Formula & Symmetry & System & Theory & Remark & Volume [A^3/atom] & experiment \\
\hline
trigonal Ga$_3$Ni$_2$ & P$\bar{3}$m1, No. 164 & - & LDA & - & 13.1 & volume = 13.89 Å³/atom (diffraction) \\
tetragonal diplatinum silicide & - & under 7.5 GPa & PET-MAD-S 1.6 (machine-learned potential) & doubtful & 14.9 & Pt2Si (I4/mmm) at ambient pressure: volume = 15.49 Å³/atom (diffraction) \\
antifluorite disodium telluride & - & - & PET-OMAD-S (machine-learned potential) & - & 31.8 & volume = 32.42 Å³/atom (diffraction) \\
sphalerite zinc monoselenide & - & -2% uniaxial deformation along [001] & PET-OMat-S (machine-learned potential) & - & 23.5 & unstrained ZnSe (F-43m): volume = 22.76 Å³/atom (diffraction) \\
zincblende cadmium monosulfide & F$\bar{4}$3m, No. 216 & under 2 GPa & PBEsol & - & 24.1 & CdS (F-43m) at ambient pressure: volume = 24.81 Å³/atom (diffraction) \\
tetragonal InAl$_3$P$_4$ & P$\bar{4}$m2, No. 115 & - & LDA & - & 21.1 & - \\
tetragonal titanium trialuminide & P4/mmm, No. 123 & - & EAM (force field) & - & 17.0 & - \\
orthorhombic HgCdSeTe & Pmm2, No. 25 & - & r2SCAN & - & 32.2 & - \\
O3-NaScO$_2$ & R$\bar{3}$m, No. 166 & under 4 GPa & WC & - & 11.2 & NaScO2 (R-3m) at ambient pressure: volume = 11.77 Å³/atom (diffraction) \\
low cristobalite (silicon(IV) oxide) & - & under 6 GPa & PBEsol & - & 11.5 & SiO2 (P41212) at ambient pressure: volume = 14.27 Å³/atom (296 K, diffraction) \\
hexagonal RuCu & P$\bar{6}$m2, No. 187 & - & PET-MAD-S 1.6 (machine-learned potential) & - & 12.8 & - \\
D022 NbPd$_3$ & I4/mmm, No. 139 & - & PBE & - & 15.6 & volume = 15.01 Å³/atom (diffraction) \\